[SevenNet-l3i5+D3(BJ) (machine-learned potential)] Hf2PS2Cl (No. 6) (remark: without LO-TO splitting): maximum zone-center phonon frequency (no LO-TO splitting) = 343 cm-1
[PBE+D3(BJ)] W3MoS3Se5 (No. 156), point defect I_Se (site 4 of 5), on 1 of 15 sublattice sites: energy of substitution = 1.76 eV
[PBE] TlSe-type InTe(101) surface, film thickness 11.0 Å: computed electronic band gap = 0.48 eV; vs experimental value: bulk InTe (I4/mcm): band gap 0.22 eV (polycrystal, optical absorption)
[rev-vdW-DF2] 2H-WS2 (No. 194), sheet, 2-layer: CBM depth below vacuum = 4.15 eV; vs experimental value: WS2 (R3m): electron affinity 3.62 eV (film, 1 layer, inverse photoemission with UPS)
[HSE06@PBE] Ruddlesden-Popper Ba2PbO4 (I4/mmm), (001) surface, 13.4 Å film: computed smallest valence-to-conduction band gap at the same k-point = 2.764 eV
[PBE] beta-Mn2V2O7, point defect Vac_O^0 (3-fold site), relative to the pure elements, supercell of 33 atoms: defect formation enthalpy ΔH_f = 4.28 eV
[PBEsol] NiSi2 (No. 71), with +2% equibiaxial strain applied parallel to (110): a-axis lattice constant = 3.749 Å, b-axis lattice constant = 3.887 Å, cell parameter along the c axis = 5.497 Å
[PBEsol] NbWS3Se, point defect Cl_Se in a sheet, 25% Cl doping: thickness between the outermost atoms = 3.277 Å, mean distance between the dopant and its 3 nearest neighbours = 2.485 Å, relative variation of the area per atom = -0.630 %
[r2SCAN] AuCuSn2 (No. 156), point defect V_Sn^0 (site 2 of 6), relative to the pure elements, supercell of 36 atoms: defect formation enthalpy ΔH_f = 1.01 eV
[optB88-vdW] WC-type NbN (P-6m2), (11-20) surface, 7.3 Å film (remark: doubtful: it includes the strain energy of another functional's geometry): surface energy σ = 3.24 J/m2
[PBE] Li4MgHg2Ge (R3m): near-Fermi-level density of states (DOS, window half-width ≈ 0.4 eV) = 0.246 states/eV per atom
[PBEsol] Y2Sc3N5 (No. 139): lowest zone-center optical phonon frequency (negative if imaginary) = 117.7 cm-1